DFT results

crystal & space group & case & theory & remark & volume [Å³ per atom] & experiment \\
\hline
Se6 Sn5 Zn1 & Cmm2, #35 & - & LDA & - & 25 & - \\
Zn3 Zr1 & Pm$\bar{3}$m, #221 & - & PBEsol & - & 16 & - \\
Ni1 Si1 & Fm$\bar{3}$m, #225 & - & MACE-MPA-0 (machine-learned potential) & - & 13 & Ni1 Si1 (Pnma): volume = 12.09 Å³/atom (diffraction) \\
Au1 Cu2 Ni6 Sn3 & Immm, #71 & under biaxial strain of +1% in the (100) plane & MACE-MPA-0 (machine-learned potential) & - & 14 & - \\
Sb2 Te3 & R$\bar{3}$m, #166 & - & SevenNet-0+D3(BJ) (machine-learned potential) & - & 31 & volume = 31.97 Å³/atom (302 K, diffraction) \\
O6 Pb1 Sn1 Sr1 Ti1 & I$\bar{4}$, #82 & - & SevenNet-l3i5 (machine-learned potential) & - & 13 & - \\
Ag2 F1 Mn1 O2 & P$\bar{3}$m1, #164 & - & PBE+U & - & 13 & - \\
Mo4 S1 Se5 Te2 & Pm, #6 & uniaxially strained by -1.5% along [010] & PBE+D3(BJ) & - & 20 & - \\
In1 La1 N2 & P4/mmm, #123 & external pressure of 12 GPa & r2SCAN+rVV10 & - & 15 & - \\
Eu1 Na10 Sn12 & I$\bar{4}$3m, #217 & - & PBE+U & - & 32 & volume = 30.70 Å³/atom (diffraction) \\
cubic CsPbBr$_{3}$ & Pm$\bar{3}$m, #221 & - & PBEsol & - & 40 & volume = 40.45 Å³/atom (diffraction) \\
Ba1 Ca1 O6 Zr2 & I$\bar{4}$2m, #121 & - & r2SCAN & - & 14 & - \\
O5 Ta1 V1 & Pmn2$_{1}$, #31 & under biaxial strain of -0.8% in the (010) plane & r2SCAN+D3(BJ) & - & 13 & unstrained O5 Ta1 V1 (Pnma): volume = 16.19 Å³/atom (diffraction) \\
ordered GaP$_{0.5}$Sb$_{0.5}$ & R3m, #160 & - & PET-OMat-S (machine-learned potential) & - & 25 & - \\
Co1 Hf2 Ni2 Si4 & Imm2, #44 & external pressure of 10 GPa & SCAN & - & 13 & - \\
corundum-type Cr$_{2}$O$_{3}$ & - & - & MACE-MPA-0 (machine-learned potential) & - & 10 & volume = 9.64 Å³/atom (298 K, diffraction) \\
Co1 Hg4 Nd1 & P2$_{1}$/m, #11 & - & PBE & - & 23 & - \\
Co1 O6 Ru1 Sb2 & P4mm, #99 & external pressure of 1 GPa & LDA & doubtful: it relaxed to a cell whose proportions differ from the given one's by over 8% & 11 & - \\
In1 N4 Sc2 Y1 & R$\bar{3}$m, #166 & under biaxial strain of +1% in the (10$\bar{1}$0) plane & PBEsol & - & 12 & - \\
cubic ZnTe & - & - & PW91 & - & 29 & volume = 28.22 Å³/atom (diffraction) \\
half-Heusler ErNiSb & - & - & PBE+U & - & 21 & volume = 20.55 Å³/atom (diffraction) \\
Ge1 In2 Pd3 & R$\bar{3}$m, #166 & - & SevenNet-0 (machine-learned potential) & - & 18 & - \\
Co1 Pd1 & R$\bar{3}$m, #166 & - & MEAM (force field) & - & 13 & - \\
O12 Sn1 Zn3 Zr4 & Im$\bar{3}$, #204 & - & PBEsol & - & 12 & - \\